formula, space group, case, method, remark, result, measured
CaYCuSTe2, "Cmcm, no. 63", "Bi at the Ca position, substituted fraction x = 1/6", r²SCAN, -, "cell parameter a 4.145 Å; lattice parameter b 14.03 Å; length of lattice vector c 10.46 Å; doped-site bond distance d_avg, averaged over the 2 nearest neighbours 2.884 Å; per-atom volume change ΔV/V_0 0.481 %", -
ScAgGa, -, "(100) film, about 9 Å thick ({11-20} on the underlying hexagonal axes)", PBEsol, -, cell parameter a 6.236 Å; lattice parameter b 7.731 Å; avg. NN distance r_NN 2.698 Å; vertical distance between the top and bottom atoms 6.925 Å, -
CaTiO3, "Imma, no. 74", -, HSE06, -, cell parameter a 5.412 Å; lattice parameter b 7.589 Å; length of lattice vector c 5.414 Å, -
Ba2CrNbO6, "Fm-3m, no. 225", -, r²SCAN, not the ground state, cell parameter a 8.054 Å, "a = 8.055 Å (powder, Rietveld refinement)"
Fr2CuF5, P4/mmm, "O substituting for F (5-fold site), 20% O", r²SCAN, -, cell parameter a 6.667 Å; length of lattice vector c 4.101 Å; average distance from the dopant site to its nearest neighbor 1.838 Å; per-atom volume change ΔV/V_0 1.027 %, -
La4Ag3Au, "P4/mmm, no. 123", -, r²SCAN, -, cell parameter a 3.806 Å; length of lattice vector c 15.19 Å; density ρ 8.126 g/cm³; avg. NN distance r_NN 3.273 Å; average distance d_avg from Au to the 8 nearest atoms 3.253 Å, -
NiAs-type ScTe, "P6_3/mmc, no. 194", -, r²SCAN, -, cell parameter a 4.163 Å; length of lattice vector c 6.855 Å; density ρ 5.570 g/cm³; avg. NN distance r_NN 2.952 Å; minimum nearest-neighbour distance 2.952 Å, "a = 4.12, c = 6.748 Å (NiAs type, 298 K), density 5.65 g/cm³ (hexagonal, 298 K)"
YSc3In2N6, "C2, no. 5", "Hg at the In position (site 1 of 2), 16.7% Hg doping", r²SCAN, -, "cell parameter a 5.660 Å; lattice parameter b 9.939 Å; length of lattice vector c 5.609 Å; doped-site bond distance d_avg, averaged over the 6 nearest neighbours 2.425 Å; per-atom volume change ΔV/V_0 0.579 %", -